DFT results

| formula | space group | case | method | remark | result | experimental value |
|---|---|---|---|---|---|---|
| cubic Bi2Pt3S2 | I2_13 | - | r2SCAN | - | bulk modulus 82 GPa | - |
| Cu2MgSiSe2S2 | C2 | element: S, hole: whole | r2SCAN, with a whole hole | - | first inflection of the S K edge with a whole hole 2471.8 eV; first peak of the S K edge with a whole hole 2475.5 eV; cross-section at the first peak of the S K edge with a whole hole 0.152 Mb; tallest peak of the S K edge with a whole hole 2475.5 eV | - |
| BiCd2O2(AsO4) | Cmc21 | gap: own, wavelength: 589, thickness: 500 | r2SCAN with independent particles and r2SCAN's gap, at 589 nm | - | refractive index at 589 nm, if that lies below the direct gap 2.17; birefringence at 589 nm, if that lies below the direct gap 0.102 | - |
| WSi | P213 | - | r2SCAN | - | volume 14 Å³ per atom | - |
| tetragonal GaO6Sr2Ta | I4/m | - | r2SCAN | - | lattice thermal conductivity along a at 300 K by the Boltzmann equation in r2SCAN 4.24 W/(m K); lattice thermal conductivity along b at 300 K by the Boltzmann equation in r2SCAN 4.24 W/(m K); lattice thermal conductivity along c at 300 K by the Boltzmann equation in r2SCAN 5.25 W/(m K); free path beyond which half of the heat is carried at 300 K by the Boltzmann equation in r2SCAN 3.5 nm; mean lattice thermal conductivity with one isotope of each element at 300 K by the Boltzmann equation in r2SCAN 4.58 W/(m K); share of the heat-carrying phonons' scattering that is by four-phonon collisions at 300 K by the Boltzmann equation in r2SCAN 14.1 % | - |
| monoclinic CuGaSTe | Cc | temperature: 300 | HSE06 | - | lattice thermal conductivity in its best direction at 300 K by the Boltzmann equation in HSE06 8.09 W/(m K); mean lattice thermal conductivity with one isotope of each element at 300 K by the Boltzmann equation in HSE06 7.03 W/(m K); share of the heat-carrying phonons' scattering that is by four-phonon collisions at 300 K by the Boltzmann equation in HSE06 11.9 %; free path beyond which half of the heat is carried at 300 K by the Boltzmann equation in HSE06 158.8 nm; lattice thermal conductivity along a at 300 K by the Boltzmann equation in HSE06 6.85 W/(m K); lattice thermal conductivity along b at 300 K by the Boltzmann equation in HSE06 5.93 W/(m K) | - |
| orthorhombic Dy2HfS5 | Pnma | - | r2SCAN | - | bulk modulus 94 GPa | - |
| tetragonal AsCuIn2S2 | I-4m2 | - | HSE06 with spin-orbit coupling | - | inversion energy by HSE06 (negative if inverted) 0.63 eV | - |
| orthorhombic O5Ta2 | Pmmn | - | r2SCANh | - | static permittivity 35 | O5Ta2 (phase not stated): static permittivity = 26 (approximate) |
| ZrTi2PdO | I4/mcm | - | r2SCAN | - | energy of formation -1.4 eV per atom | - |
| rhombohedral AsCdInS | R3m | - | r2SCAN+rVV10 | - | net moment 0.0 μB per atom | - |
| monoclinic As3Cd2I | C2/c | - | HSE06 | - | computed band gap 1.4 eV | - |
| monoclinic MoO4Zn | P2/c | gap: own, wavelength: 589, thickness: 500 | r2SCAN with independent particles and r2SCANh's gap, where absorption reaches 1 per μm | by direct transitions alone, 0.10 eV above the indirect gap | photon energy at which absorption reaches 1 per μm 3.51 eV | - |
| lacunar spinel GaNb4Se8 | - | compare: mixture | PBEsol | - | volume in PBEsol 21.41 Å³ per atom; formation energy in PBEsol -0.843 eV per atom; largest moment on an atom in PBEsol 0.00 μB | volume = 21.76 Å³/atom (diffraction) |
| orthorhombic O4SiZn2 | Pnma | - | HSE06 | - | volume 11 Å³ per atom | O4SiZn2 (R-3): volume = 12.46 Å³/atom (diffraction) |
| alpha-O4SnW | - | - | r2SCAN | - | density-of-states mass of the electrons 4.43 mₑ; density-of-states mass of the holes 5.80 mₑ; electrons' least distance to the next band, among the states near their edge 0.00 eV; electron mass in the lightest direction 0.93 mₑ; electron mass in the heaviest direction 17.46 mₑ; distance from the electrons' edge to the other spin's 0.00 eV | - |
| orthorhombic GeTe4Zr | Cmc2_1 | temperature: 300 | Boltzmann equation in the hybrid HSE06+D3 | - | mean lattice thermal conductivity at 300 K by the Boltzmann equation in HSE06 3.99 W/(m K); lattice thermal conductivity in its worst direction at 300 K by the Boltzmann equation in HSE06 1.78 W/(m K); ratio of the best direction's lattice thermal conductivity to the worst's at 300 K by the Boltzmann equation in HSE06 3.95; mean width of the phonons, as a share of their frequency, at 300 K by the Boltzmann equation in HSE06 1.10 %; share of the lattice thermal conductivity that is tunnelling between modes at 300 K by the Boltzmann equation in HSE06 2.00 % | - |
| Fe5Sn | P-3m1 | (01-12) surface | r2SCAN+rVV10 | - | work function 4.7 eV | - |
| Al2(SeO4)3 | R-3 | - | r2SCAN | - | energy of formation -1.4 eV per atom | Al2(SeO4)3 (phase not stated): formation enthalpy = -2561.7 kJ/mol, or -1.5618 eV/atom (single crystal, 298.15 K, solution calorimetry) |
| hexagonal Ba2CrNbO6 | P6_3/mmc | - | r2SCAN+U | - | volume 13 Å³ per atom | - |
| monoclinic Se2TeZn3 | Cc | - | r2SCAN with spin-orbit coupling | - | split-off energy of the valence edge in r2SCAN 0.559 eV; spin splitting at the valence edge in r2SCAN 0.000 meV; linear coefficient of the valence edge's spin splitting in r2SCAN 0.04 eV Å; share of Rashba's pattern in the valence edge's spins in r2SCAN 0.00 %; spin splitting at the conduction edge in r2SCAN 0.000 meV | - |
| thortveitite-type In2O7Si2 | - | - | r2SCAN | - | energy of formation -2.5 eV per atom | - |
| orthorhombic BaPd | Cmcm | - | r2SCAN | - | volume 31 Å³ per atom | - |
| rhombohedral Mn3O6W | R-3 | (11-20) surface | r2SCAN+U | - | surface energy 0.9 J/m² | - |
| monoclinic MnAsO4·H2O | C2/c | - | r2SCAN+U | - | bulk modulus 63 GPa | - |
| trigonal As2SrZn2 | P-3m1 | temperature: 300, grain: 1 | Boltzmann equation in the hybrid HSE06 | - | mean lattice thermal conductivity at 300 K by the Boltzmann equation in HSE06 4.51 W/(m K); lattice thermal conductivity in its worst direction at 300 K by the Boltzmann equation in HSE06 3.32 W/(m K); ratio of the best direction's lattice thermal conductivity to the worst's at 300 K by the Boltzmann equation in HSE06 1.54; mean width of the phonons, as a share of their frequency, at 300 K by the Boltzmann equation in HSE06 2.01 %; share of the lattice thermal conductivity that is tunnelling between modes at 300 K by the Boltzmann equation in HSE06 2.63 %; mean lattice thermal conductivity in grains of 1 nm at 300 K by the Boltzmann equation in HSE06 0.485 W/(m K) | - |
| monoclinic As4S5 | P2_1 | - | DD-RSH-CAM with spin-orbit coupling | - | computed excess of the least direct gap over the band gap by DD-RSH-CAM 0.13 eV | - |
| D019 Ni3Sn | - | - | PBEsol | - | energy of formation -0.2 eV per atom | formation enthalpy = -99.6 kJ/mol (LT, 298 K, nominal composition Ni0.74Sn0.26, tin solution calorimetry) |
| MgAl2O4 spinel | Fd-3m | temperature: 300 | Boltzmann equation in the hybrid HSE06 | - | mean lattice thermal conductivity at 300 K by the Boltzmann equation in HSE06 36.16 W/(m K); lattice thermal conductivity in its worst direction at 300 K by the Boltzmann equation in HSE06 36.16 W/(m K); ratio of the best direction's lattice thermal conductivity to the worst's at 300 K by the Boltzmann equation in HSE06 1.00; mean width of the phonons, as a share of their frequency, at 300 K by the Boltzmann equation in HSE06 0.80 %; share of the lattice thermal conductivity that is tunnelling between modes at 300 K by the Boltzmann equation in HSE06 3.00 % | thermal conductivity = 15 W/(m K) (ceramic) |
| tetragonal AlCuHg2Te4 | I-4 | - | HSE06 | - | computed band gap 1.0 eV | - |
| CaAgAs | P-62m | - | r2SCAN | - | free path beyond which half of the heat is carried at 300 K by the Boltzmann equation in r2SCAN 19.8 nm; share of the heat-carrying phonons' scattering that is by four-phonon collisions at 300 K by the Boltzmann equation in r2SCAN 12.0 % | - |
| Zn3BeS4 | I-42m | - | BSE on r2SCAN | - | linear dichroism of the S K edge 0.01 Mb; depth of the S K edge's first peak under the conduction band by the Bethe-Salpeter equation -0.5 eV | - |